{"compound": "fluorite CdF2", "space_group": "Fm-3m, cubic", "system": "(001) biaxial strain, ε_∥ = +2.4%, ε_⊥ = 0", "method": "LDA", "electron effective mass [m_e]": 0.36, "measured": "unstrained CdF2 (Fm-3m): electron mass 0.4 m_e"}
{"compound": "CuAu-ordered InGaP2", "system": "(001) biaxial strain, ε_∥ = +2%, ε_⊥ = 0", "method": "AM05", "electron effective mass [m_e]": 0.07, "measured": "InGaP2 (alloy, F-43m): electron mass 0.092 m_e (film, optically detected cyclotron resonance)"}
{"compound": "zinc-blende BP", "space_group": "F-43m", "system": "at 20 GPa", "method": "GFN1-xTB (tight binding)", "electron effective mass [m_e]": 0.50, "measured": "BP (zincblende, F-43m) at ambient pressure: electron mass 0.67 m_e (300 K)"}
{"compound": "ScY2GaN4", "space_group": "R-3m, rhombohedral", "method": "PBEsol", "electron effective mass [m_e]": 0.30}
{"compound": "cubic K3Bi", "system": "at 1.5 gigapascals", "method": "LDA", "electron effective mass [m_e]": 0.09}
{"compound": "ZB GaAs", "system": "shear strain of +2.25% between the [110] and [001] directions", "method": "PBE+D3(BJ)", "electron effective mass [m_e]": 0.02, "measured": "unstrained GaAs (cubic, F-43m): electron mass 0.067 m_e (300 K)"}
{"compound": "wurtzite AlN", "space_group": "P63mc", "system": "-2.25% biaxial strain in the (0001) plane, other dimensions held", "method": "PBEsol", "electron effective mass [m_e]": 0.32}
{"compound": "MgZnO2", "space_group": "P-6m2, hexagonal", "system": "under biaxial strain of -2% in the (0001) plane", "method": "r²SCAN+D3(BJ)", "electron effective mass [m_e]": 0.28}
{"compound": "rock-salt BaO", "space_group": "Fm-3m, cubic", "method": "PBEsol", "electron effective mass [m_e]": 0.49, "measured": "BaO (phase not stated): electron mass 0.86 m_e (500 to 700 K, polaron, Hall mobility)"}
{"compound": "pyrite FeS2", "space_group": "Pa-3, cubic", "system": "at 20 gigapascals", "method": "PBE", "electron effective mass [m_e]": 0.32}
{"compound": "rutile SnO2", "space_group": "P4_2/mnm, tetragonal", "method": "PBEsol", "electron effective mass [m_e]": 0.18, "measured": "electron mass 0.3 m_e (density-of-states)"}
{"compound": "TiSiC2", "space_group": "P-4m2, tetragonal", "system": "under biaxial strain of -1% in the (110) plane", "method": "BLYP", "electron effective mass [m_e]": 0.53}